Calculations on ordered Cd0.25Zn0.75S in #121 with HSE06 yield a volume of 21 Å^3/atom.
With PBEsol, we obtain for K3Ta(O2)4 in I-42m a volume of 15 Å^3/atom.
Calculations on Ti8W56Zn in R3m (no spin) with r²SCAN yield a volume of 16 Å^3/atom.
Calculations on LiBS2 in #122 with HSE06 yield a volume of 15 Å^3/atom.
With r²SCAN+rVV10, we obtain for Tb10In3Sb3 in #189 (spin polarization neglected) a volume of 28 Å^3/atom.
With r²SCAN+rVV10, we obtain for Ba15TiP48 in #1 a volume of 25 Å^3/atom.
With r²SCAN, we obtain for BaCuSeF in #129 a volume of 20 Å^3/atom.
With r²SCAN+U, we obtain for Mn3TeO8 in P1 a volume of 10 Å^3/atom.
With r²SCAN, we obtain for Y8B32N in #44 (spin polarization neglected) a volume of 10 Å^3/atom.
Calculations on V2SiO5 in Fddd with r²SCAN+U yield a volume of 11 Å^3/atom.
With r²SCAN+rVV10, we obtain for Hf3C2O in C2/m a volume of 12 Å^3/atom.
With r²SCAN+rVV10, we obtain for Cr3Si-type Mo3Sn a volume of 16 Å^3/atom.
Calculations on Mo2PtAs in C2/m with r²SCAN yield a volume of 15 Å^3/atom.
Calculations on Ge3TeS2 in #156 with vdW-DF3-opt2 yield a volume of 23 Å^3/atom.
Calculations on MgHf(BO3)2 in #148 with r²SCAN+rVV10 yield a volume of 10 Å^3/atom.
Calculations on Be8Si8SbAs3P12 in #5 with HSE06 yield a volume of 17 Å^3/atom.
With r²SCAN+rVV10, we obtain for Ba4GeP4 in P-43n a volume of 31 Å^3/atom.
Calculations on BiO2 in C2/c with r²SCAN+rVV10 yield a volume of 14 Å^3/atom. As measured, BiO2 (C2/c) has a volume of 13.98 Å³/atom (diffraction).
Calculations on 1T-TaSe2 in #164 with vdW-DF-cx yield a volume of 21 Å^3/atom. Experiment gives TaSe2 (P63/mmc) a volume of 21.67 Å³/atom (diffraction).
With r²SCAN, we obtain for Sr2PdGe3 in #69 a volume of 24 Å^3/atom.
Calculations on Pb31SbSe32 in #160 with r²SCAN+rVV10 yield a volume of 29 Å^3/atom.
With r²SCAN, we obtain for Sc15SnGe32 in #8 a volume of 19 Å^3/atom.
With r²SCAN+rVV10, we obtain for RuSb7Te16F48 in #1 a volume of 18 Å^3/atom.
With r²SCAN, we obtain for Cu8ScGa7O16 in C2/m a volume of 11 Å^3/atom.
With r²SCAN, we obtain for Zr2N in #141 a volume of 16 Å^3/atom.
Calculations on Rb2Zn3S4 in #72 with r²SCAN+rVV10 yield a volume of 23 Å^3/atom.
With r²SCAN+rVV10, we obtain for ZrS2 in #166 a volume of 25 Å^3/atom.
Calculations on KBiTe2 in #166 with PBEsol yield a volume of 36 Å^3/atom.
With r²SCAN, we obtain for Mg3Hf2Ni2 in Cmmm a volume of 19 Å^3/atom.
Calculations on HfTi2As in #86 with PBEsol yield a volume of 17 Å^3/atom.
With r²SCAN, we obtain for La6IrO12 in #148 a volume of 16 Å^3/atom.
With HSE06, we obtain for Ca8Sn15GeO40 in #8 a volume of 14 Å^3/atom.